Relaxed structures from a DFT study of Cr on Zr's site in ZrSiO4 (I41/amd)

They can include metastable forms and reference structures, such as a clean host or a free molecule. Learned potentials proposed many of the starting structures, and made any amorphous part.

A periodic cell (CrO64Si16Zr15, charge +1, net moment 1 μB), relaxed in DD-RSH-CAM with forces of up to 0.13 eV/Å left:
96
Lattice="6.6226 -6.6226 5.988 6.6226 6.6226 5.988 -6.6226 -6.6226 5.988" pbc="T T T"
O -1.194 -1.663 2.656
O 1.22 -1.664 2.676
Si 0.007 -1.648 3.742
Zr 3.304 1.647 3.746
O 3.398 -2.855 4.195
O 3.359 -0.449 4.192
O -0.008 -2.848 4.827
O -0.01 -0.434 4.807
Zr 0.005 -4.938 5.249
Si 3.404 -1.648 5.289
O -4.508 -5.009 5.648
O -2.098 -4.969 5.655
O 2.101 -4.957 5.66
O 4.517 -4.992 5.66
O 2.095 1.659 5.653
O 4.518 1.658 5.673
O 2.123 -1.656 6.306
O 4.57 -1.643 6.432
Si -3.307 -4.978 6.734
Si 3.309 -4.969 6.737
Zr -0.021 -1.647 6.721
Cr 6.815 -1.468 6.738
Si 3.299 1.66 6.739
Zr 6.629 4.947 6.751
O 6.634 -3.702 7.042
O 6.658 0.429 7.134
O -0.002 -6.163 7.153
O 6.622 -6.151 7.165
O -0.004 -3.747 7.173
O 6.623 2.844 7.154
O -3.309 -6.18 7.822
O 3.321 -6.176 7.814
O -3.309 -3.761 7.802
O 3.284 -3.759 7.813
O 3.265 0.459 7.824
O 3.308 2.872 7.816
Zr -3.313 -8.277 8.25
Zr 3.34 -8.272 8.221
Si -0.005 -4.967 8.239
Si 6.629 -4.872 8.183
Zr 3.197 -1.66 8.2
Si 6.634 1.632 8.231
O -1.201 -8.227 8.626
O 1.228 -8.228 8.62
O 1.161 -1.659 8.641
O 7.681 -1.663 8.575
O -1.242 -1.666 8.659
O 5.26 -1.541 8.946
O -1.206 -4.994 9.325
O 1.195 -5.005 9.326
O 5.423 -4.875 9.279
O 7.829 -4.916 9.28
O 5.42 1.629 9.302
O 7.833 1.658 9.312
Si 0.017 -8.213 9.65
Zr 3.313 -4.962 9.727
Si -0.035 -1.69 9.731
Zr 3.318 1.662 9.727
Zr 9.937 1.66 9.734
Si 6.687 -1.638 9.81
O 3.311 -7.067 10.148
O 9.905 -2.86 10.134
O 3.328 -0.47 10.136
O 9.894 -0.46 10.134
O 3.286 -9.48 10.159
O 3.25 -2.879 10.151
O 0.118 -9.628 10.532
O -0.011 -2.894 10.804
O 6.678 -2.856 10.836
O -0.003 -0.491 10.819
O 6.675 -0.427 10.84
O -0.006 -7.212 10.88
Si 3.289 -8.266 11.229
Zr -0.006 -4.968 11.235
Zr 6.623 -4.968 11.214
Si 3.301 -1.675 11.228
Si 9.932 -1.66 11.223
Zr -0.008 -11.7 11.263
O 4.521 -4.962 11.641
O 2.099 -4.974 11.65
O 4.499 -8.277 12.308
O 2.085 -8.244 12.325
O 2.098 -1.651 12.312
O 4.523 -1.67 12.286
O 8.737 -1.656 12.309
O 11.154 -1.658 12.287
Si 3.311 -4.966 12.724
Zr 6.629 -1.648 12.723
O 6.626 -6.179 13.14
O 6.606 -3.754 13.162
O 3.304 -6.177 13.799
O 3.316 -3.756 13.807
Zr 3.308 -8.28 14.213
Si 6.603 -4.975 14.221
O 5.4 -5.023 15.3
O 7.806 -4.945 15.315

A periodic cell (CrO64Si16Zr15, charge -1, net moment 3 μB), relaxed in DD-RSH-CAM with forces of up to 0.16 eV/Å left:
96
Lattice="6.6226 -6.6226 5.988 6.6226 6.6226 5.988 -6.6226 -6.6226 5.988" pbc="T T T"
O -1.205 -1.658 2.677
O 1.208 -1.658 2.678
Zr 3.312 1.662 3.742
Si 0.001 -1.657 3.757
O 3.333 -2.861 4.162
O 3.331 -0.45 4.16
O 0.002 -2.868 4.826
O 0.002 -0.447 4.827
Zr -0.001 -4.979 5.237
Si 3.361 -1.655 5.251
O -4.514 -4.965 5.665
O -2.1 -4.963 5.665
O 2.103 -4.963 5.663
O 4.516 -4.965 5.663
O 2.103 1.651 5.663
O 4.517 1.651 5.663
O 2.142 -1.656 6.316
O 4.591 -1.65 6.303
Cr 6.624 -1.639 6.348
Si -3.31 -4.964 6.741
Si 3.311 -4.964 6.74
Si 3.312 1.653 6.74
Zr 6.625 4.967 6.746
Zr -0.001 -1.657 6.758
O 6.623 -3.732 7.115
O 6.623 0.411 7.115
O 0.002 -6.174 7.165
O 6.623 -6.161 7.171
O 0.002 -3.76 7.163
O 6.623 2.841 7.168
O -3.313 -6.178 7.812
O 3.314 -6.176 7.812
O -3.31 -3.763 7.821
O 3.311 -3.764 7.821
O 3.31 0.453 7.821
O 3.315 2.865 7.812
Zr -3.316 -8.279 8.232
Zr 3.319 -8.278 8.239
Si 0.001 -4.966 8.241
Si 6.624 -4.908 8.215
Zr 3.387 -1.655 8.247
Si 6.624 1.59 8.214
O -1.211 -8.279 8.621
O 1.213 -8.28 8.619
O -1.207 -1.656 8.653
O 1.209 -1.656 8.652
O 5.33 -1.656 8.807
O 7.919 -1.656 8.81
O -1.208 -4.972 9.316
O 1.21 -4.972 9.315
O 5.418 -4.942 9.306
O 7.829 -4.942 9.308
O 5.418 1.626 9.305
O 7.829 1.626 9.306
Si 0.001 -8.28 9.672
Zr 3.312 -4.961 9.737
Si 0.001 -1.655 9.731
Si 6.624 -1.657 9.73
Zr 3.311 1.649 9.737
Zr 9.937 1.65 9.73
O 3.292 -7.071 10.149
O 3.291 -9.486 10.15
O 3.268 -2.878 10.176
O 9.98 -2.877 10.176
O 3.268 -0.435 10.175
O 9.979 -0.435 10.175
O 0 -9.473 10.766
O 0.001 -7.08 10.76
O 0 -2.862 10.819
O 6.624 -2.865 10.838
O 0 -0.449 10.82
O 6.624 -0.449 10.838
Si 3.264 -8.277 11.238
Zr 6.621 -4.957 11.225
Si 3.294 -1.656 11.23
Si 9.953 -1.656 11.231
Zr 0.003 -11.581 11.262
Zr 0.003 -4.971 11.256
O 2.107 -4.971 11.653
O 4.522 -4.972 11.654
O 2.033 -8.273 12.289
O 4.482 -8.279 12.302
O 2.094 -1.656 12.32
O 4.506 -1.656 12.3
O 8.741 -1.656 12.301
O 11.152 -1.656 12.322
Si 3.313 -4.97 12.729
Zr 6.621 -1.656 12.69
O 6.625 -6.175 13.152
O 6.624 -3.761 13.153
O 3.314 -6.171 13.81
O 3.309 -3.757 13.8
Zr 3.238 -8.279 14.229
Si 6.623 -4.969 14.23
O 5.415 -4.96 15.304
O 7.832 -4.96 15.303
